Ca2GaSbO6 in P4/mmm, no. 123 / MACE-MPA-0 (machine-learned potential) (remark: doubtful: the cell is unstable against strain in DFT) / second-order elastic constant C11: 311.7 GPa / second-order elastic constant C12: 89.44 GPa / second-order elastic constant C13: 89.72 GPa / second-order elastic constant C33: 240.4 GPa / second-order elastic constant C44: -26.45 GPa
WTiS3Te in P3m1, no. 156 / DFT (LDA) / electronic DOS in a window of about ±0.2 eV centered on the Fermi energy: 0.614 states/eV per atom
Sc2PbS4 in Pnma, no. 62, under biaxial strain of -1.2% in the (001) plane / PET-MAD-S 1.6 (machine-learned potential) / volume per atom: 21 A^3/atom; vs measured: unstrained Sc2PbS4 (Pnma): volume = 21.40 Å³/atom (diffraction)
WSSe, sheet / DFT-PBE / electron effective mass m*: 0.37 m0
Ga2B2N3P in Pmm2, no. 25 / GW (G0W0@PBEsol) / calculated energy band gap: 2.1 eV
Pb4Zn4S7Se in Cm / DFT-PBEsol / formation energy: -0.6 eV/atom
Cd4SSeTe2 in Pm, -1.2% biaxial strain in the (001) plane / Stillinger-Weber (force field) / energy difference ΔE with respect to the unstrained lattice: 2.491 meV atom⁻¹ / direction-averaged in-plane stress σip (positive for tension): -1.122 GPa
MoSSe in P-6m2, no. 187, under biaxial strain of +1.2% in the (0001) plane / PET-OMAD-S+D3(BJ) (machine-learned potential) / volume per atom: 18 A^3/atom
Ba2ZrTiO6 in P4mm, no. 99 / DFT-HSE06 / calculated smallest direct gap: 3.455 eV
ZnSe, under biaxial strain of +1% in the (111) plane / HSE06@PBE / calculated smallest direct gap: 1.992 eV; vs measured: unstrained ZnSe (F-43m): band gap = 2.7 eV (bulk)
CuBiF4 in Cmmm, no. 65, P = 12 GPa / DFT-PBEsol / unit-cell parameter b: 6.718 Å / unit cell dimension c: 3.857 Å / density: 7.187 g cm⁻³ / average nearest-neighbor distance: 2.028 Å / average nearest-neighbor distance at the 6-coordinate Bi site: 2.247 Å
FeCuSbAs in P3m1, no. 156 / DFT-PBE / volume per atom: 17 A^3/atom
MnFeNi2P2 in Pmn21, no. 31, uniaxially strained by +2% along [100] / DFT-PBE / volume per atom: 11 A^3/atom
Ga3Al in I4/mmm, no. 139, P = 8 GPa / DFT (LDA) (remark: without LO-TO splitting) / highest optical phonon frequency at Γ: 246 cm⁻¹
BAlN2 in P-4m2, no. 115, under biaxial strain of -1.5% in the (001) plane / DFT (LDA) / calculated smallest direct gap: 3.103 eV
Co10NiCu in P3m1, no. 156, under biaxial strain of -1.6% in the (0001) plane / MACE-MPA-0 (machine-learned potential) / energy difference ΔE with respect to the unstrained lattice: 7.906 meV atom⁻¹ / direction-averaged in-plane stress σip (positive for tension): -7.583 GPa
BaFe2PbO6 in P4/mmm, no. 123 / MS2 / volume per atom: 12 A^3/atom
CoPtGeSi in Pm / PET-OMat-S (machine-learned potential) (remark: without LO-TO splitting) / highest optical phonon frequency at Γ: 422 cm⁻¹
InS in C2/m, no. 12 / PBE+D3(BJ) (remark: without LO-TO splitting) / highest optical phonon frequency at Γ: 293 cm⁻¹; vs measured: InS (Pnnm): highest zone-centre phonon = 317.6 cm⁻¹ (single crystal, 300 K, Raman scattering)
AuGaSSe in Pmm2, no. 25 / PBE+D3(BJ) / volume per atom: 20 A^3/atom
GaTaC2 in P63mc, no. 186 / DFT-PBEsol (remark: doubtful) / directionally averaged hole effective mass (harmonic mean): 5.259 m0
CuSnO3 in C2/m, no. 12 / SevenNet-l3i5 (machine-learned potential) / polycrystalline shear modulus in the Voigt-Reuss-Hill approximation: 29.18 GPa / isotropic Young's modulus in the Voigt–Reuss–Hill (VRH) scheme: 76.45 GPa / Poisson's ratio (Voigt–Reuss–Hill average): 0.310 / polycrystalline longitudinal elastic wave velocity vl: 4.309 km/s / vt (polycrystal): 2.261 km/s / ΘD (elastic): 317.0 K
Ca3Zr3Sn2C2 in P-4m2, no. 115, under biaxial strain of -1% in the (100) plane / SCAN / electronic DOS in a window of about ±0.2 eV centered on the Fermi energy: 0.473 states/eV per atom
LaSO in Cmce, no. 64, (001) biaxial strain, ε∥ = -2.25%, ε⊥ = 0 / DFT-PBEsol / energy difference ΔE with respect to the unstrained lattice: 13.90 meV atom⁻¹ / direction-averaged in-plane stress σip (positive for tension): -5.474 GPa
KInSn in F-43m, no. 216 / PET-MAD-S 1.6 (machine-learned potential) (remark: without LO-TO splitting) / highest optical phonon frequency at Γ: 165 cm⁻¹
CsCl-type LiAg, uniaxially strained by -2% along [110] / DFT-PBEsol / lowest optical phonon frequency at Γ (imaginary shown as negative): 330.7 cm⁻¹
SiWO5 in I4mm, no. 107, P = 3 GPa / DFT-PBE / (V − V0)/V0: -1.912 %
AlPO4 in P21, no. 4 / MS2 / calculated smallest direct gap: 5.926 eV
WRuIrCo in Pmmm, -1.5% uniaxial strain along [100] / DFT-PBEsol (remark: without LO-TO splitting) / highest optical phonon frequency at Γ: 224 cm⁻¹
Pb3TiZr2O9 in Cmmm, no. 65 / r2SCAN+rVV10 (remark: doubtful) / directionally averaged hole effective mass (harmonic mean): 0.510 m0
TiGeC2 in P63mc, no. 186, under biaxial strain of +0.8% in the (0001) plane / GW (G0W0@PBE) / calculated energy band gap: 1.6 eV
ScInAlN3 in P3m1 / DFT-PBEsol / a-axis length: 3.122 Å / unit cell dimension c: 7.612 Å / density: 5.913 g cm⁻³ / average nearest-neighbor distance: 2.171 Å